Simulation summary

CrRuO4 (P2/c) by r2SCAN+U -> theoretical least direct gap 0.54 eV
baddeleyite-type NbON (P21/c, No. 14) by hybrid DFT (HSE06) -> theoretical least direct gap 2.88 eV [expt.: NbON (P21/c): band gap 2.1 eV (film)]
Br1 Cl2 Cs1 Hg1 (I4/mcm, No. 140) by hybrid DFT (HSE06) -> theoretical least direct gap 1.19 eV
double perovskite Cs2NaLuCl6 by hybrid DFT (HSE06) -> theoretical least direct gap 6.89 eV
Cs1 H6 Rb1 V2 (P-6m2, No. 187) by hybrid DFT (HSE06) -> theoretical least direct gap 3.67 eV, density 3.14 g/cm³
Au1 Br3 Cl1 Rb1 (Pc, No. 7) by hybrid DFT (HSE06) -> theoretical least direct gap 2.55 eV
Cl2 O1 V2 (P-6m2, No. 187) by r2SCAN+rVV10 -> theoretical least direct gap 2.16 eV
F6 Ni2 Sr1 (Fm-3m, No. 225) by r2SCAN+U -> theoretical least direct gap 5.17 eV